Computed values

crystal  symmetry  system  method  remark  theoretical Eg (direct) [eV]  lab value
MgZnO2  Pmc21  (010) surface, 5.6 Å film  HSE06@PBE  -  3.828  MgZnO2 (alloy, P63mc): band gap = 4.5 eV (film)
gallium monophosphide  -  (110) face, 7.7 Å thin film  HSE06@PBE  -  2.559  bulk GaP (F-43m): smallest direct gap = 2.9 eV (extrapolated to 0 K, photoconductivity)
rhombohedral MgPbSSe  No. 160  (11-20) face, 8.1 Å thin film  revPBE  -  2.143  -
orthorhombic HfZrTi2O8  No. 44  -  PBEsol  -  2.494  -
tetragonal strontium hafnium oxide  No. 140  (100) face, 11.4 Å thin film  WC  -  4.001  SrHfO3 (Pnma): band gap = 6.1 eV (film, spectroscopic ellipsometry)
trigonal InAlN2  No. 156  (11-20) face, 6.6 Å thin film  PBEsol+D3  -  1.217  Al0.5In0.5N (alloy, wurtzite, P63mc): optical gap = 2.56 eV (film, sputtered on sapphire, degenerate n-type 10^20-10^21 cm-3, Burstein-Moss shifted)
gallium monoarsenide  -  (110) face, 10.1 Å thin film  PBEsol  -  1.044  bulk GaAs (ZnS type, F-43m): band gap = 1.35 eV (298 K)
orthorhombic yttrium sesquioxide  No. 56  (010) face, 6.1 Å thin film  PBE0@PBE  -  5.059  bulk Y2O3 (Ia-3): band gap = 5.6 eV (approximate)
orthorhombic SnHfO4  No. 65  -  r2SCAN  -  3.054  -
alpha-dilithium oxide  -  (110) face, 14.7 Å thin film  PBE+D3(BJ)  -  3.833  -
trigonal Pb3S2Se  No. 164  (11-20) face, 4.2 Å thin film  HSE06  -  2.525  -
2H-WSSe  No. 186  free-standing 2D crystal, 3-layer stack  rev-vdW-DF2  -  0.545  WSSe (alloy, P63/mmc): optical gap = 1.77 eV (1 layer, micro-photoluminescence peak)
SnSiC2  P63mc  (11-20) surface, 5.0 Å film  PBE0@PBE  doubtful: the step to a band edge, which was taken from another method's bands, may not hold here  1.525  -
Na2O  Fm-3m  (111) surface, 19.2 Å film  r2SCAN  -  2.097  -
rhombohedral NaLaOSe  No. 160  (11-20) face, 12.0 Å thin film  PBE+D3  -  1.928  -
Sn2S3Se  Pm  -  HSE06  -  1.519  -
RbLiS  P4/nmm  -  HSE06@PBE  -  4.062  -
thortveitite (Sc2Si2O7)  C2/m  (110) surface, 15.2 Å film  PBEsol0  -  6.945  -
β-gallium sesquioxide  No. 12  (110) face, 9.0 Å thin film  HSE06@PBE  -  3.444  bulk Ga2O3 (β, C2/m): smallest direct gap = 4.9 eV (ARPES)
monoclinic CoNbO4  No. 12  (100) face, 11.5 Å thin film  BLYP  doubtful: the gap is so narrow that the bands may be crossed or inverted  0.075  -
Ga3PAsSb  P3m1  (11-20) surface, 4.1 Å film  PBEsol  -  1.595  -
monoclinic Pb5Se3Te2  No. 12  (100) face, 19.4 Å thin film  PBE  -  0.565  -
trigonal Ga2CO  No. 156  (11-20) face, 6.7 Å thin film  r2SCAN  doubtful: the gap is so narrow that the bands may be crossed or inverted  0.210  -
rhombohedral PbSnSSe  No. 160  -  PBE0@PBE  doubtful: the gap is so narrow that the bands may be crossed or inverted  0.060  -